According to r²SCAN, CuAgAuZn in #216 has a formation energy of -0.09 eV/atom.

At the r²SCAN level, Ba3Mg20In14 in #221 shows a first-neighbor distance r(Mg–In) of 2.94 angstrom and a first-neighbor distance r(Ba–Mg) of 3.69 angstrom.

According to r²SCAN, L12 DyAl3 has an interband contribution to ε2 at 0.5 eV of 3.5, an interband contribution to ε2 at 0.75 eV of 6.4, an interband contribution to ε2 at 1 eV of 12, an interband contribution to ε2 at 1.25 eV of 15, an interband contribution to ε2 at 1.5 eV of 16 and an interband contribution to ε2 at 2 eV of 34.

According to r²SCAN, SrLa4Pt4 in #87 has an intensity reflection coefficient at 450 nm of 21 %, an intensity reflection coefficient at 550 nm of 52 %, an intensity reflection coefficient at 633 nm of 65 % and an intensity reflection coefficient at 650 nm of 66 %.

At the r²SCAN level, Ti4NiAl11 in #99 shows a DOS at the Fermi level of 0.32 per eV per atom.

At the r²SCAN level, Ba5Ag2Au in #15 shows a Drude plasma frequency of 1.57 eV, a root-mean-square Fermi velocity of 2.20 ×10⁵ m/s, a ρ·λ of 46.2 ×10⁻¹⁶ Ω m², a lowest free-carrier plasma energy of 1.25 eV, a maximum plasma frequency of 1.72 eV and a product of resistivity and electron mean free path along the most favourable axis of 38.6 ×10⁻¹⁶ Ω m².

At the r²SCAN level, CaSbO3 in #146 shows a volume per atom of 13.9 Å3/atom.

According to r²SCAN+rVV10, Cs2RbI3 in #164 has a calculated electronic band gap of 4.42 eV.

At the r²SCAN level, La2NiGa7 in #115 shows a DOS at the Fermi level of 0.36 per eV per atom.

According to r²SCAN, Ba2CuZn3Ga4 in #115 has a ρλ along the worst axis of 25.7 ×10⁻¹⁶ Ω m².

According to r²SCAN, CuZnSe2 in #31 has a Cu 3d partial density of states at the Fermi level per eV per Cu atom of 0.79, a Zn 3d partial density of states at the Fermi level per eV per Zn atom of 0.028 and a Se 4p partial density of states at the Fermi level per eV per Se atom of 0.78.

At the r²SCAN level, CoNi2GeH in #123 shows a formation energy of -0.12 eV/atom.

According to r²SCAN+rVV10 shifted to the HSE06 gap, C14H26Cl4Hg2N2O4P2S2 in #2 has a long-wavelength limit of the optical refractive index n∞ of 1.77, an electronic part of the relative permittivity (εel) of 3.15, a 589 nm refractive index of 1.82, a long-wavelength birefringence of 0.174, a Δn at 589 nm of 0.205 and an Abbe no. of 24.

At the r²SCAN level, Hf3Ti2Al in #65 shows a DOS at the Fermi level of 0.79 per eV per atom.

At the r²SCAN level, YScB4 in #191 shows an average Bader charge of Y of 1.57 e, an average Bader charge of Sc of 1.64 e and an average Bader charge of B of -0.80 e.

At the r²SCAN level, Ca10Sb4O3 in #139 shows a Ca 3d partial density of states at the Fermi level per eV per Ca atom of 0.51, a Sb 5s partial density of states at the Fermi level per eV per Sb atom of 0.010, a Sb 5p partial density of states at the Fermi level per eV per Sb atom of 0.041 and an O 2p partial density of states at the Fermi level per eV per O atom of 0.019.

According to r²SCAN, CaMg2Au2 in I4/mmm has a reflectance trough wavelength of 660 nm and a reflectance at the local minimum of the reflection spectrum of 72 %.

At the r²SCAN level, NiTiVS4 in #74 shows a Drude plasma frequency of 1.16 eV, a root-mean-square Fermi velocity of 1.74 ×10⁵ m/s, a ρ·λ of 69.9 ×10⁻¹⁶ Ω m², a lowest free-carrier plasma energy of 0.64 eV, a maximum plasma frequency of 1.52 eV and a product of resistivity and electron mean free path along the most favourable axis of 42.4 ×10⁻¹⁶ Ω m².

According to HSE, C7H10N2O5 in #4 has a calculated minimum vertical gap between the valence and conduction bands of 5.91 eV and a calculated energy gap including spin-orbit interaction of 5.79 eV.

At the r²SCAN level, HfZr3Bi2 in #65 shows a CIE L* of 77, a CIE a* of 1, a CIE b* of 5 and a chroma (C*ab) of 5.

According to r²SCAN, Cs2In2(Te4O10)(TeO3)2 in #2 has a formation energy of -1.40 eV/atom.

At the r²SCAN+rVV10 level, Cs2TaI6 in #225 shows a density of states effective mass for electrons of 1.5 m₀, an electron effective density of states (Nc) at 300 K of 4.6e+19 cm^-3, an energy difference from the first conduction band to the next with the same spin of 0.00 eV, a spin splitting between the conduction band edges of 0.44 eV, a hole mass of 2.6 m₀ and a mh* (DOS) of 4.7 m₀.

As measured, MnRhP (P-62m) has a saturation moment per atom of 1 μB (4.2 K, magnetization). According to r²SCAN, MnRhP in #62 has a saturation magnetisation μ_0M_s of 0.97 T and a spin polarization of the density of states at the Fermi level of -20 %.

According to r²SCAN+U, Co2FeF6 in #136 has a second-order elastic constant C11 of 127 GPa, a second-order elastic constant C12 of 109 GPa, a second-order elastic constant C13 of 94.1 GPa, a second-order elastic constant C33 of 198 GPa, a second-order elastic constant C44 of 36.3 GPa and a second-order elastic constant C66 of 89.3 GPa.

At the r²SCAN level, IrAl2 in #62 shows an average Bader charge of Ir of -3.99 e and an average Bader charge of Al of 2.00 e.

At the r²SCAN+rVV10 level, C12H10Br4Hg2N4 in #2 shows a first-order pressure coefficient of the electronic gap of -97.1 meV/GPa, a calculated band gap volume deformation potential of 1.07 eV, a calculated derivative of the smallest direct gap with respect to ln V of 0.70 eV and a bulk modulus B of 11.0 GPa.

According to r²SCAN+rVV10, LaSnOTe2 in P4/nmm has a C_abs/V of a small sphere in water (400–700 nm) of 13 μm²/μm³ and a C_abs/V of a small sphere in water (700–1350 nm) of 11 μm²/μm³.

At the r²SCAN level, Y2Pd3PtSi4 in #115 shows a first-neighbor distance r(Pd–Si) of 2.40 angstrom, a first-neighbor distance r(Pt–Si) of 2.46 angstrom and a first-neighbor distance r(Y–Si) of 3.16 angstrom.

According to r²SCAN, MgAg12In3 in P4/mmm has a volume per atom of 18.1 Å3/atom.

According to r²SCAN, La2PdAl10 in #139 has a shortest Al–Al distance of 2.52 angstrom, a first-neighbor distance r(Pd–Al) of 2.58 angstrom and a first-neighbor distance r(La–Al) of 3.30 angstrom.

At the HSE level, BiSb in #10 shows a calculated energy gap including spin-orbit interaction of 0.00 eV.

According to r²SCAN, CaLaMg2 in #123 has a Ca 3d partial density of states at the Fermi level per eV per Ca atom of 0.73, a La 5d partial density of states at the Fermi level per eV per La atom of 1.28 and a La 4f partial density of states at the Fermi level per eV per La atom of 0.18.